First-principles data

FrNiH (Cmcm), on the lattice of FrPdH by PBEsol -> calculated band gap 0.0 eV
tetragonal InBSb$_2$ (P$\bar{4}$m2), ε = +2% along [100], all other strain components zero by PBEsol (remark: without LO-TO splitting) -> ω$_{max}$(Γ) 480 cm-1
trigonal WTaSi$_2$C$_4$ (P3m1) by rVV10 -> average DOS within approximately ±0.2 eV of the Fermi level 0.398 states/eV per atom
tetragonal Pb$_4$S$_2$SeTe (P4mm) by PBEsol -> ΔH$_f$ -0.5 eV per atom
zinc-blende ZnTe by AM05 -> calculated band gap 1.2 eV [measured: band gap = 2.26 eV]
tetragonal Fe$_2$Sr$_2$OS$_2$Cl$_2$ (I4/mmm), +2% strain applied along the [001] axis by PBEsol -> lowest optical phonon frequency at Γ (imaginary shown as negative) -54.08 cm-1
InGaAl4N6 (Cm) by r2SCAN -> ΔH$_f$ -1.2 eV per atom
akimotoite (MgSiO$_3$), -1.5% strain applied along the [1$\bar{1}$00] axis by PBEsol -> volume 9 A^3/atom [measured: unstrained MgSiO3 (R-3): volume = 8.75 Å³/atom (diffraction)]
trigonal francium rubidium silver telluride (FrRbAg$_2$Te$_2$) (P$\bar{3}$m1) by mTASK -> calculated minimum direct band gap 1.632 eV
Ca3MgO (Pm-3m) by PBEsol -> ΔH$_f$ -1.2 eV per atom
monoclinic PtHfSSe$_3$ (Pm) by OFR2 -> hole effective mass (harmonic mean over directions) 0.570 m_e
cubic Mg$_6$GeO$_8$ (Fm$\bar{3}$m) by TASK -> calculated band gap 6.6 eV
ZnCd2 (Fm-3m) by PET-OMat-S (machine-learned potential) (remark: without LO-TO splitting) -> ω$_{max}$(Γ) 135 cm-1
hexagonal ScHAt$_2$ (P6$_3$/mmc) by rVV10 -> ΔH$_f$ -0.9 eV per atom
Y4SeS3Te2 (C2) by r2SCAN -> hole effective mass (harmonic mean over directions) 0.433 m_e, maximum zone-centre phonon frequency ω$_{max}$ of the modelled cell 316.1 cm-1, energy of mixing ΔE$_{mix}$ (reference states: Y$_2$Se$_2$Te and Y$_2$S$_2$Te, both in space group Immm) 4.376 meV atom⁻¹
tetragonal PbGeP$_2$ (I$\bar{4}$2d) by r2SCAN -> theoretical density 5.924 g/cm^3, average distance from each atom to its closest neighbor 2.482 Å, lattice parameter along the a axis 6.774 Å, unit cell dimension c 8.352 Å, mean interatomic distance between lead and its 4 nearest neighbouring atoms 2.955 Å
Hf2CSn MAX phase (P63/mmc), +4.5% shear strain between [1-100] and [0001] by PET-OMat-S (machine-learned potential) -> strain energy 10.49 meV atom⁻¹, shear stress 4.220 GPa
Sc2RuCo (P4/mmm) by OFR2 -> volume 15 A^3/atom
tetragonal intermetallic Mo$_5$PtAl$_2$ (P$\bar{4}$m2) by SevenNet-0 (machine-learned potential) (remark: without LO-TO splitting) -> ω$_{max}$(Γ) 309 cm-1
Ru3RhAl4 (Pmmm) by r2SCAN+rVV10 (remark: doubtful: it includes the strain energy of another functional's geometry) -> ΔH$_f$ -0.8 eV per atom
ScHfRhZn (P4mm) by r2SCAN -> direction-averaged Drude plasma frequency 4.350 eV, ab-plane unscreened plasma frequency 4.649 eV, unscreened plasma frequency along c 3.680 eV, product of resistivity and electron mean free path, averaged over directions 11.97 10⁻¹⁶ Ω m², resistivity–mean free path product in the basal plane 10.52 10⁻¹⁶ Ω m², product of resistivity and electron mean free path along the c direction 16.48 10⁻¹⁶ Ω m²
trigonal Al$_3$In$_3$NP$_5$ (P3m1), at 1.5 GPa by N12 -> volume 20 A^3/atom
tetragonal SrC2 (I4/mmm), -3% biaxial strain in the (001) plane by HSE06 -> ε$_⊥$ (normal to the (001) plane) 0.564 %
trigonal ZnBeSeTe (P3m1), at 1 GPa by r2SCAN -> volume 22 A^3/atom
hexagonal zinc selenide (ZnSe) (P6$_3$/mmc) by RPA@r2SCAN -> ΔH$_f$ -0.6 eV per atom [measured: ZnSe (F-43m): formation enthalpy = -163 kJ/mol (298 K)]
hexagonal intermetallic BaAu$_5$ (P6/mmm) by PBEsol -> volume 21 A^3/atom [measured: volume = 21.23 Å³/atom (diffraction)]
Ni2Al (Cmc21), at 2.5 GPa by r2SCAN -> lowest optical phonon frequency at Γ (imaginary shown as negative) 80.53 cm-1
ZrTi3Ta4Si4 (Amm2) by PBEsol (remark: doubtful: it relaxed to a cell whose proportions differ from the given one's by over 8%) -> average DOS within approximately ±0.4 eV of the Fermi level 0.581 states/eV per atom, maximum zone-centre phonon frequency ω$_{max}$ of the modelled cell 409.5 cm-1, energy of mixing ΔE$_{mix}$ (reference states: ZrTaSi and TiTaSi, both in space group I4/mmm) 14.26 meV atom⁻¹
beta-WB, +1% strain applied along the [001] axis by optB88-vdW -> average DOS within approximately ±0.2 eV of the Fermi level 0.402 states/eV per atom, mean magnitude of the group velocity on the Fermi surface 6.535 10⁵ m/s, strain energy 1.170 meV atom⁻¹, uniaxial stress (+ tensile, − compressive) 3.655 GPa
monoclinic lutetium tin oxide (Lu$_2$Sn$_2$O$_7$) (C2/m) by HSE06 -> ΔH$_f$ -2.5 eV per atom
VInO$_4$-III by PBEsol -> volume 14 A^3/atom [measured: volume = 13.53 Å³/atom (diffraction)]
tetragonal intermetallic RuPt$_4$ (I4/m) by HSE06 (remark: without LO-TO splitting) -> ω$_{max}$(Γ) 183 cm-1